{"formula": "post-perovskite MgGeO3", "sg": "Cmcm", "case": "-0.5% biaxial strain in the (100) plane", "xc": "DFT-r2SCAN", "remark": "without LO-TO splitting", "ω_max(Γ) [cm⁻¹]": 766, "experiment": "unstrained MgGeO3 (R-3): highest zone-centre phonon = 719 cm⁻¹ (powder, 293 K, Raman spectroscopy)"}
{"formula": "Si3GeSn2", "sg": "P3m1, no. 156", "xc": "DFT (LDA)", "remark": "without LO-TO splitting", "ω_max(Γ) [cm⁻¹]": 465}
{"formula": "alpha-FeSi2", "case": "-0.8% isotropic strain within the (001) plane", "xc": "DFT-PBEsol", "remark": "without LO-TO splitting", "ω_max(Γ) [cm⁻¹]": 554}
{"formula": "NbGaO4", "sg": "I-4, no. 82", "case": "at the lattice parameters of GaVO4", "xc": "DFT-r2SCAN", "remark": "without LO-TO splitting", "ω_max(Γ) [cm⁻¹]": 962}
{"formula": "CoTi2", "sg": "I4/mmm, no. 139", "xc": "N12", "remark": "without LO-TO splitting", "ω_max(Γ) [cm⁻¹]": 334}
{"formula": "Y2SiMoO8", "sg": "I-4, no. 82", "case": "+2.4% biaxial strain in (001), no Poisson relaxation", "xc": "DFT-PBEsol", "remark": "without LO-TO splitting", "ω_max(Γ) [cm⁻¹]": 851}
{"formula": "Pt2SnSe6", "sg": "P-3m1, no. 164", "case": "+1.5% biaxial strain in (0001), no Poisson relaxation", "xc": "r2SCAN+D3(BJ)", "remark": "without LO-TO splitting", "ω_max(Γ) [cm⁻¹]": 254}
{"formula": "Zn2NbTi", "sg": "P4/mmm, no. 123", "case": "+2% strain along the [100] axis, no transverse cell relaxation", "xc": "DFT-HSE06", "remark": "without LO-TO splitting", "ω_max(Γ) [cm⁻¹]": 280}
{"formula": "LiTiRuSb", "sg": "F-43m", "xc": "DFT (LDA)", "remark": "without LO-TO splitting", "ω_max(Γ) [cm⁻¹]": 421}
{"formula": "ZnCdMg4O6", "sg": "P-3m1, no. 164", "case": "-0.8% strain applied along the [0001] axis", "xc": "DFT-PBEsol", "remark": "without LO-TO splitting", "ω_max(Γ) [cm⁻¹]": 644}
{"formula": "Cr3N", "sg": "P-6m2, no. 187", "xc": "DFT-r2SCAN", "remark": "doubtful; without LO-TO splitting", "ω_max(Γ) [cm⁻¹]": 534}
{"formula": "Ta2KNaS4", "sg": "P-3m1, no. 164", "xc": "DFT-PBEsol", "remark": "without LO-TO splitting", "ω_max(Γ) [cm⁻¹]": 390}
{"formula": "GaMn3", "sg": "Fm-3m, no. 225", "xc": "DFT-HSE06", "remark": "without LO-TO splitting", "ω_max(Γ) [cm⁻¹]": 210}
{"formula": "MoPt3", "sg": "Pmmn", "case": "+1.6% biaxial strain in the (100) plane, other dimensions held", "xc": "DFT-PBEsol", "remark": "without LO-TO splitting", "ω_max(Γ) [cm⁻¹]": 190}
{"formula": "SnSiO4", "sg": "P2/c", "xc": "DFT-r2SCAN", "remark": "without LO-TO splitting", "ω_max(Γ) [cm⁻¹]": 857}
{"formula": "MgHg2ZnSe4", "sg": "R3m", "case": "on the lattice of MgHg2ZnS4", "xc": "DFT-r2SCAN", "remark": "without LO-TO splitting", "ω_max(Γ) [cm⁻¹]": 357}
{"formula": "Li2MgSbS4", "sg": "I-42m, no. 121", "xc": "PET-OMat-S (machine-learned potential)", "remark": "without LO-TO splitting", "ω_max(Γ) [cm⁻¹]": 334}
{"formula": "InSbS4", "sg": "P2/m, no. 10", "case": "-1.5% strain along the [010] axis, no transverse cell relaxation", "xc": "rVV10", "remark": "doubtful: it relaxed to a cell whose proportions differ from the given one's by over 8%; without LO-TO splitting", "ω_max(Γ) [cm⁻¹]": 316}
{"formula": "NiPdGaAl", "sg": "F-43m", "xc": "DFT-PBEsol", "remark": "without LO-TO splitting", "ω_max(Γ) [cm⁻¹]": 277}
{"formula": "NbV3Ni8", "sg": "Immm", "case": "-0.5% biaxial strain in the (001) plane", "xc": "DFT-PBEsol", "remark": "without LO-TO splitting", "ω_max(Γ) [cm⁻¹]": 291}
{"formula": "LaZnSi", "sg": "P63/mmc", "xc": "HISS", "remark": "without LO-TO splitting", "ω_max(Γ) [cm⁻¹]": 335}
{"formula": "AlYI4", "sg": "C2/m, no. 12", "case": "at the lattice parameters of YGaI4", "xc": "r2SCAN+rVV10", "remark": "without LO-TO splitting", "ω_max(Γ) [cm⁻¹]": 198}
{"formula": "SbGaO2S", "sg": "P4mm, no. 99", "xc": "vdW-DF2", "remark": "without LO-TO splitting", "ω_max(Γ) [cm⁻¹]": 462}
{"formula": "ordered HgSe0.75S0.25", "sg": "Amm2, no. 38", "case": "-1.5% strain applied along the [010] axis", "xc": "Stillinger-Weber (force field)", "remark": "without LO-TO splitting", "ω_max(Γ) [cm⁻¹]": 344}